Simulation summary

Compound  Space group  Functional  Remark  ΔEf [eV per atom]  experiment
Cu3VSe3Te  R3m  r²SCAN+SOC  doubtful: it includes the strain energy of another functional's geometry  -0.50  -
Nb2MoRu4Rh  P4/mmm  MACE-MPA-0 (machine-learned potential)  -  -0.12  -
Cd4SeO3  P-43m  LAK  -  -1.13  -
PtPbBiO6  P312  BLYP  -  -0.87  -
Sr2MgB2S6  C2/m  r²SCAN+D3(BJ)  doubtful: it includes the strain energy of another functional's geometry  -1.48  -
Cd3ZnSe4  R3m  LDA  -  -0.55  -
Au2In2SnSb  R3m  HSE06  -  -0.12  -
Os2B3  P6_3/mmc  LDA  -  -0.27  -
B3Al2N3P2  R3m  r²SCAN+SOC  -  -0.44  -
Zr5MoSi4  P4/m  PET-OMAD-S (machine-learned potential)  -  -0.90  -
LaGeS  P4/nmm  optB88-vdW  -  -1.56  -
Rh5Al3  Cmmm  r²SCAN+SOC  doubtful: it includes the strain energy of another functional's geometry  -0.79  -
Sr2AuSb  Amm2  r2SCAN  -  -1.03  -
Na2RuI6  R-3  rVV10  -  -0.91  -
NbIrSi  F-43m  PBEsol  -  -0.74  -
K2AuBr2Cl2  Cmmm  MACE-MPA-0 (machine-learned potential)  -  -1.31  -
Ca3Bi2Se6  R-3m  PBEsol  doubtful: it includes the strain energy of another functional's geometry  -1.27  -
Cd2SnHgS2Te2  Cm  PBEsol  -  -0.27  -
SnPbScI7  Cm  rev-vdW-DF2  -  -1.20  -
Cd4As5P3  P2  PBEsol  -  -0.04  -
NaSe  P6_3/mmc  HSE06  -  -0.93  formation enthalpy = -193.9 kJ/mol (reaction calorimetry in liquid ammonia)
MgPtCuSn  F-43m  PBEsol+SOC  -  -0.37  -
IrRhPt4Al4  C2/m  MACE-MPA-0 (machine-learned potential)  -  -0.81  -
beta-NaFeO2-type MgSiN2  -  r²SCAN+D3(BJ)  -  -1.43  -
Ba2Sr2O3  Cmm2  LDA  -  -2.42  -
Nb8Hf  I4/mmm  HSE06  -  0.04  -
Mg2Hg4Se3S3  P1  optB86b-vdW  doubtful: it includes the strain energy of another functional's geometry  -0.57  -
Mg3ZrIr4  Im-3m  r2SCAN  -  -0.59  -
CdZn4O5  C2/m  MACE-MPA-0 (machine-learned potential)  -  -1.35  -
Hf2SSe2Te  P3m1  LDA  -  -1.29  -
Y4InAl  P-6m2  r2SCAN  -  -0.42  -
SrIn2P2  R-3m  LDA  -  -0.64  -